Calculated properties

Calculations on Ca2Y2AgAuTe6 in Amm2 (-1% biaxial strain in the (001) plane) with HSEsol yield a computed smallest direct gap of 1.378 eV.
With HSE06, we obtain for ScGaAl$_{2}$N$_{4}$ in Cmmm, orthorhombic (-1.5% uniaxial strain parallel to [100]) a computed smallest direct gap of 3.633 eV, an energy relative to the unstrained structure of 2.839 meV/atom and a uniaxial stress (+ tensile, − compressive) of -6.623 GPa.
Calculations on In$_{3}$Ga$_{2}$P$_{4}$As in Imm2, orthorhombic (under biaxial strain of -1% in the (001) plane) with r²SCAN yield a computed smallest direct gap of 1.004 eV.
With rVV10, we obtain for H$_{3}$SBr in R3m, rhombohedral (+3% uniaxial strain parallel to [1$\bar{1}$00]) a computed smallest direct gap of 4.122 eV.
Calculations on CdMg3SSeTe2 in Cm (external pressure of 2 GPa) with HSEsol yield a computed smallest direct gap of 2.359 eV.
Calculations on Mg$_{4}$BiSbN$_{6}$ in Cm, monoclinic with HSE06 yield a computed smallest direct gap of 2.033 eV.
Calculations on Cd$_{3}$ZnS$_{4}$ in P3m1, trigonal with GW (G0W0@HSE06) yield a computed smallest direct gap of 2.617 eV.
Calculations on Cu$_{3}$NbS$_{3}$Se in R3m, rhombohedral with HSE06 yield a computed smallest direct gap of 3.043 eV.
Calculations on CaTe in P6$_{3}$/mmc, hexagonal (1.5 GPa, wurtzite starting geometry) with PBEsol yield a computed smallest direct gap of 2.376 eV.
With HISS+SOC, we obtain for Zn3CdS4 in Amm2 a computed smallest direct gap of 3.495 eV. In experiments on Cd0.25Zn0.75S (alloy, P63mc), the band gap is 3.2 eV (film, optical absorption).
With HSE06, we obtain for Ag$_{3}$AlGa$_{2}$O$_{6}$ in C2/m, monoclinic (+2% uniaxial deformation along [001], cell otherwise fixed) a computed smallest direct gap of 2.347 eV.
Calculations on Ag$_{2}$CdGeTe$_{4}$ in I$\bar{4}$2m, tetragonal with HSE06 yield a computed smallest direct gap of 0.570 eV.
Calculations on GeF$_{4}$ in I$\bar{4}$3m, cubic (pressurized to 2 GPa) with HSE06+D3 yield a computed smallest direct gap of 8.238 eV.
Calculations on beta-GaS in P6$_{3}$/mmc, hexagonal (+3% uniaxial deformation along [11$\bar{2}$0], cell otherwise fixed) with rSCAN yield a computed smallest direct gap of 1.854 eV. In the lab, unstrained GaS (P63/mmc) shows a smallest direct gap of 2.79 eV (powder, diffuse reflectance).
With PBEsol, we obtain for thortveitite-type Y$_{2}$Si$_{2}$O$_{7}$ (under biaxial strain of +2% in the (001) plane) a computed smallest direct gap of 4.625 eV.
With sX-LDA, we obtain for TaFeIrZn in F-43m (remark: doubtful) a computed smallest direct gap of 0.938 eV.
Calculations on MgAg$_{2}$SnS$_{4}$ in P$\bar{4}$2m, tetragonal with SOGGA yield a computed smallest direct gap of 0.446 eV.
With r²SCAN, we obtain for SrAsPN$_{4}$ in Cc, monoclinic a computed smallest direct gap of 3.601 eV.
With HSE06, we obtain for NbOsP in F$\bar{4}$3m, cubic a computed smallest direct gap of 2.274 eV and a directional harmonic mean hole mass ⟨1/m$_{h}$*⟩⁻¹ of 0.466 mₑ.
With HSE06, we obtain for CuBaF$_{3}$ in Pm$\bar{3}$m, cubic a computed smallest direct gap of 3.073 eV.
Calculations on GeSi$_{2}$ in I$\bar{4}$m2, tetragonal (+2.4% uniaxial deformation along [001], cell otherwise fixed) with HSE06 yield a computed smallest direct gap of 1.311 eV.
Calculations on β-TeO$_{3}$ (pressurized to 8 GPa) with HSE06 yield a computed smallest direct gap of 3.369 eV.
With HSE06, we obtain for CdBi2Te2Se2 in C2 (on the lattice of CdIn2Te2Se2) a computed smallest direct gap of 1.235 eV.
Calculations on HfZr$_{2}$GeC$_{4}$ in P3m1, trigonal (lattice parameters set to HfZr$_{2}$SiC$_{4}$ values) with HSE06 yield a computed smallest direct gap of 1.681 eV.